Calculated properties

Crystal  Symmetry  Case  Functional  Remark  Result  observed
CrMoC$_2$  No. 164  -  SevenNet-0 (machine-learned potential)  -  Voigt–Reuss–Hill shear modulus 90.65 GPa; E$_{Hill}$ 243.4 GPa; elastic stiffness constant C$_{11}$ 310.7 GPa; elastic stiffness constant C$_{12}$ 193.3 GPa; elastic stiffness constant C$_{13}$ 202.8 GPa; elastic stiffness constant C$_{33}$ 598.2 GPa  -
Si2CO2  I-4m2  -  PBE+D3(BJ)  -  computed electronic band gap 2.7 eV  -
ordered Hf$_{0.25}$Zr$_{0.25}$Ti$_{0.5}$Si$_2$  No. 8  -  DFT-LDA  -  density of electronic states g(E) within roughly 0.4 eV on either side of the Fermi level 0.279 states/eV per atom  -
ZnMg$_2$O$_3$  No. 10  neutral Zn-on-Mg antisite (Zn$_\text{Mg}$) (site 3 of 3), 48-atom cell  r2SCAN meta-GGA  -  average outward breathing displacement of the defect's nearest neighbours 0.025 Å; largest displacement magnitude among host-lattice atoms 0.026 Å  -
MgLiN  No. 131  -  DFT (PBEsol)  -  V/N 10 Å³ per atom  -
CsNiCl3-type CdCsBr$_3$  -  (10-10) face, 6.6 Å film  DFT (PBEsol)  -  CBM depth below vacuum 2.5 eV  -
FeNaAs  No. 129  Cu-on-Fe substitution (Cu$_\text{Fe}$), 25% Cu  DFT (PBEsol)  doubtful  average bond length at the dopant site (4 nearest neighbors) 2.456 Å  -
Mg$_2$AsI  No. 160  (11-20) face, 11.2 Å film  PBE+D3  -  ionisation energy 5.0 eV  -
ZnCu  No. 166  -  DFT (PBEsol)  -  ΔE$_f$ -0.1 eV atom⁻¹  ZnCu (β′, Pm-3m): formation enthalpy = -23.45 kJ/mol, or -0.1215 eV/atom (298 K)
AlTaHfC  No. 164  In-on-Al substitution (In$_\text{Al}$), 1 in 8  DFT (PBE)  -  density of electronic states g(E) within roughly 0.4 eV on either side of the Fermi level 0.327 states/eV per atom  -
Co  Im-3m  -  MACE-MPA-0 (machine-learned potential)  -  V/N 11 Å³ per atom  Co (Fm-3m): volume = 11.13 Å³/atom (291 K, diffraction)
WTe2  Pmn21  -  r²SCAN+rVV10  -  density of electronic states g(E) within roughly 0.4 eV on either side of the Fermi level 0.218 states/eV per atom  -
AlGa$_5$As$_5$Sb  No. 156  Ge-on-As substitution (Ge$_\text{As}$) (site 1 of 5), 5% Ge  DFT (PBE)  -  computed electronic gap between occupied and empty levels 0.000 eV  -
CuNb  No. 194  (10-10) face, 6.9 Å film  DFT (PBEsol)  -  surface energy per unit area 1.2 J/m2  -
WTi3C4  R-3m  (11-20) surface, 4.6 Å film  DFT (PBEsol)  doubtful: it includes the strain energy of another functional's geometry  surface energy per unit area 3.9 J/m2  -
BiLi$_5$  No. 155  (10-10) face, 4.5 Å film  DFT (PBE)  -  computed electronic band gap 0.0 eV  -
ordered W$_{0.25}$Mo$_{0.75}$S$_2$  No. 25  Fe-on-Mo substitution (Fe$_\text{Mo}$) (site 3 of 3), 1 in 6  PBE+D3(BJ)  -  substitution energy 2.8 eV  -
monoclinic NbAlO$_4$  -  (100) face, 11.7 Å film  DFT (PBE)  -  CBM depth below vacuum 4.3 eV  -
ordered K$_{0.5}$Na$_{0.5}$I  No. 166  -  PW91  doubtful: it includes the strain energy of another functional's geometry  ΔE$_f$ -1.6 eV atom⁻¹  -
ordered Ga$_{1.5}$Al$_{0.5}$AsBi  No. 8  (010) face, 10.8 Å film  PBE+D3  -  CBM depth below vacuum 4.1 eV  -
HgS  No. 186  -  HSE06 hybrid DFT  -  computed electronic band gap 0.4 eV  HgS (α (cinnabar, hexagonal), P3121): band gap = 2.0 eV
Ga5N2Sb2As  C2  -  DFT (PBEsol)  doubtful  density of electronic states g(E) within roughly 0.4 eV on either side of the Fermi level 0.025 states/eV per atom  -
R8 Ge  R-3  Mn substituting for Ge (site 1 of 2), under +2.4% of biaxial strain in the (0001) plane, 12.5% Mn  LAK  -  density of electronic states g(E) within roughly 0.4 eV on either side of the Fermi level 0.360 states/eV per atom; degree of spin polarisation around E$_F$ 3.79 %; net spin magnetisation per cell 2.787 μB; maximum atom-resolved spin moment 3.353 μB  -
Mo2S3Se  P21/m  sheet, 1 layer  rev-vdW-DF2  doubtful  CBM depth below vacuum 4.5 eV  -